Calculations on Rh3ScB2 (P6/mmm) with r2SCAN yield a lowest optical phonon frequency at Γ (imaginary shown as negative) of -25.21 cm-1.
With HSE06+BSE, we obtain for AlCsS2 (Ama2) a binding energy of the first direct exciton of 0.743 eV and a refractive index at 589 nm including excitonic effects of 1.985.
With rVV10, we obtain for PbAt2 (P63mc) a hole effective mass m_h* harmonically averaged over directions of 0.376 m_e, a Voigt–Reuss–Hill shear modulus of 7.28 GPa, a Young's modulus (Voigt–Reuss–Hill average) of 19.21 GPa, a c11 of 26.32 GPa, a c12 of 13.19 GPa and a c13 of 13.51 GPa.
Calculations on Cu2GaBS4 (I-4) (+1.5% uniaxial strain along [100]) with HSE06 (remark: without LO-TO splitting) yield a top zone-centre optical mode of 637 cm-1.
Calculations on GeSiC (Imm2) with WC yield a calculated bandgap of 0.0 eV.
Calculations on ZnHgMg2SeTe3 (Cm) with PBEsol yield a B_0 of 42 GPa.
With PBEsol+DMFT, we obtain for Zn5Ti (P2/m) a max. long-lived d moment (PM state) of 0.408 μ_B, a maximum equal-time d-shell moment of 1.818 μ_B and a quasiparticle mass enhancement of 1.276.
Calculations on Zn2AgAu (Fm-3m) with HSE06 (remark: doubtful: it includes the strain energy of another functional's geometry) yield a heat of formation of -0.2 eV atom⁻¹.
Calculations on Zn4SSe2Te (C2/m) with PBEsol yield a lowest optical phonon frequency at Γ (imaginary shown as negative) of -40.01 cm-1.
Calculations on TiCa6S8 (Fm-3m) with PBEsol (remark: doubtful) yield an electron effective mass of 1.25 m_e.
With MACE-MPA-0 (machine-learned potential), we obtain for Ti2Pt3Ga (P4/mmm) a heat of formation of -0.8 eV atom⁻¹.
Calculations on AuYBaTe3 (P21/m) with PBEsol (remark: doubtful: the gap is so narrow that the bands may be inverted) yield a hole effective mass m_h* harmonically averaged over directions of 0.325 m_e.
Calculations on PbCd2S3 (Imm2) (+4.5% uniaxial strain along [001], other dimensions held) with r2SCAN yield an avg. NN distance r_NN of 2.624 angstrom, a d_min(S–first shell) of 2.574 angstrom and a longest center-to-vertex distance in the S coordination polyhedron of 2.830 angstrom.
With PET-OMAD-S (machine-learned potential), we obtain for In2MgCa (Fm-3m) a mean atomic volume of 24 Å³/atom.
With r2SCAN, we obtain for GaCu6Ge (P-6m2) an electrical resistivity at 300 K of 7 micro-ohm cm.
With MGGAC, we obtain for NaN3 (I4/mcm) a hole effective mass m_h* harmonically averaged over directions of 1.506 m_e.
Experimentally, SiP (Cmc21) has a band gap of 1.71 eV. Calculations on SiP (R3m) with rev-vdW-DF2 yield a calculated bandgap of 0.2 eV.
Calculations on ZrNb2CN2 (I4mm) with PET-MAD-S 1.6 (machine-learned potential) yield a B_0 of 242 GPa.
Calculations on K4PdPtH4 (Cmmm) with r2SCAN (remark: doubtful) yield a hole effective mass m_h* harmonically averaged over directions of 1.036 m_e.
With r2SCAN, we obtain for Al3PAs2 (P63mc) (-1% [1-100] uniaxial strain) a mean atomic volume of 22 Å³/atom.
With r2SCAN+rVV10, we obtain for Ga2CoNb (P4/mmm) a mean atomic volume of 14 Å³/atom.
With r2SCAN, we obtain for Rh4Cu3Ge2 (P-3m1) a heat of formation of -0.3 eV atom⁻¹.
With r2SCAN, we obtain for Au7Fe (Fm-3m) (remark: not the ground state) a near-Fermi-level density of states (DOS, window half-width ≈ 0.2 eV) of 0.858 states/eV per atom, a DOS spin polarization near E_F of -66.50 % and a maximum local spin moment of 3.343 μ_B.
Calculations on Pd10TaZr (C2/m) with PBEsol yield a B_0 of 205 GPa.